HSE06 run on CdF₆Rh in P-31c finished: theoretical band gap = 2.17 eV
r2SCAN run on Al₂Mo₂Ti in P4/mbm, -3.6% biaxial strain parallel to (110) finished: density of states within about 0.2 eV of the Fermi level = 0.331 states/eV per atom, energy relative to the unstrained cell = 50.77 meV/atom, mean in-plane stress, positive in tension = -15.42 GPa
SCAN run on CuInIrTi in F-43m (remark: doubtful: it includes the strain energy of another functional's geometry) finished: formation energy = -0.46 eV per atom
r2SCAN run on GaIn₃SSe₃ in R3m, [11-20], [0001] shear strain component = +1.2% finished: theoretical smallest direct gap = 0.911 eV
HSE06 run on Ag₃Ta₂ in I4/mmm finished: theoretical band gap = 0.00 eV
r2SCAN run on Ag₂AsBiSe₄ in Imma, at a pressure of 2 GPa finished: longest distance from Ag to its first shell of neighbours = 2.897 Å, change in volume = -2.791 %
SCAN run on delafossite AgAlO₂ in R-3m, uniaxial [11-20] strain of +1.5% finished: theoretical smallest direct gap = 3.227 eV
SevenNet-0 (machine-learned potential) run on Li₂ScTe₄Y in P2/m (remark: without LO-TO splitting) finished: highest zone-center phonon = 228 cm⁻¹
PET-OMAD-S (machine-learned potential) run on CsCuAs in C2/m, -1% biaxial strain in the (100) plane finished: volume = 29.4 Å³ per atom
SevenNet-l3i5 (machine-learned potential) run on Mg₇Pt in Fm-3m finished: volume = 20.0 Å³ per atom
PET-OMat-S (machine-learned potential) run on Al₄S₂SiSn in I-4 finished: lowest optical phonon at the zone centre (negative if imaginary) = 86.51 cm⁻¹
HISS run on Fe₅Pd in P-3m1 finished: theoretical band gap = 0.00 eV
HSE06 run on C₅Hf₂Nb₂W in R3m, +1.6% biaxial strain parallel to (0001) finished: density of states within about 0.2 eV of the Fermi level = 0.198 states/eV per atom, energy relative to the unstrained cell = 11.43 meV/atom, mean in-plane stress, positive in tension = 9.895 GPa
WC run on InMnRh₂ in P4/mmm, up-up-down magnetic order finished: magnetic moment = 0.39 μB per atom
WC run on rock-salt ScSe in Fm-3m, -4.5% biaxial strain in the (111) plane finished: volume = 19.0 Å³ per atom; vs observed: unstrained ScSe (Fm-3m): volume 20.09 Å³/atom (diffraction)
HSE06 run on KNdSe2 in R-3m (remark: not the ground state) finished: theoretical band gap = 2.60 eV
PBEsol run on Cs₂IN₃ in P4/mbm finished: static dielectric constant = 6.7
HSE06 run on Zr2Ni12Si7 in P-3 finished: volume = 12.1 Å³ per atom
PBEsol run on Hg₃Se₅Sn₃Te in P3m1 finished: theoretical band gap = 0.00 eV
r2SCAN run on Fe₅Pb in P-3m1 finished: density of states within about 0.2 eV of the Fermi level = 0.513 states/eV per atom, spin polarisation near the Fermi level = -33.84 %, largest spin moment on one atom = 2.896 μB
DSH run on CaIrO3-type Al₂O₃ finished: theoretical smallest direct gap = 8.011 eV; vs observed: Al2O3 (sapphire, R-3c): band gap 8.86 eV (perpendicular orientation)
r2SCAN run on wolframite-type MnMoO4 in P2/c finished: lattice constant a = 4.757 Å, lattice constant b = 5.731 Å, lattice constant c = 4.955 Å, density = 5.283 g/cm³, mean distance to the nearest neighbour = 1.874 Å, β of the conventional cell = 90.58 °; vs observed: MnMoO4 (α, C2/m): density 4.178 g/cm³ (from lattice constants)
r2SCAN+rVV10 run on rutile O₂Sn, +1.5% biaxial strain parallel to (100) finished: electron effective mass = 0.21 electron masses; vs observed: unstrained O2Sn (rutile, P42/mnm): electron mass 0.24 m_e
rSCAN run on Cu₂MgPd₃ in P-3m1, +1.5% biaxial strain parallel to (10-10) finished: density of states within about 0.2 eV of the Fermi level = 0.205 states/eV per atom, energy relative to the unstrained cell = 3.998 meV/atom, mean in-plane stress, positive in tension = 3.121 GPa
mBEEF run on AgCu3Al6 in P3m1 finished: density of states within about 0.2 eV of the Fermi level = 0.250 states/eV per atom
GFN1-xTB (tight binding) run on GeSi7C2 in R3m, -1.5% biaxial strain in the (11-20) plane finished: density of states within about 0.2 eV of the Fermi level = 0.070 states/eV per atom
PET-OMAD-S+D3(BJ) (machine-learned potential) run on Cd₂Mg₂S₅Zn in P1, P1 configuration, 55% heteroatomic pairs finished: energy relative to the Cm order = -1.271 meV/atom
r2SCAN+SOC run on Pb₄SSb₂ in I4/mmm finished: volume = 34.1 Å³ per atom
MS-PBEl run on CoFeNi₂Pt₂ in P-6m2 finished: magnetic moment = 1.19 μB per atom
WC run on Al₂MgSe₄ in Ima2, C2 ordered phase (remark: doubtful: it includes the strain energy of another functional's geometry) finished: energy relative to the P-42m order = 27.43 meV/atom
rev-vdW-DF2 run on CF₂O₃S₂ in P3₁21 finished: formation energy = -0.99 eV per atom
r2SCAN run on Mn in Pm-3n finished: volume = 10.5 Å³ per atom; vs observed: Mn (I-43m): volume 12.20 Å³/atom (diffraction)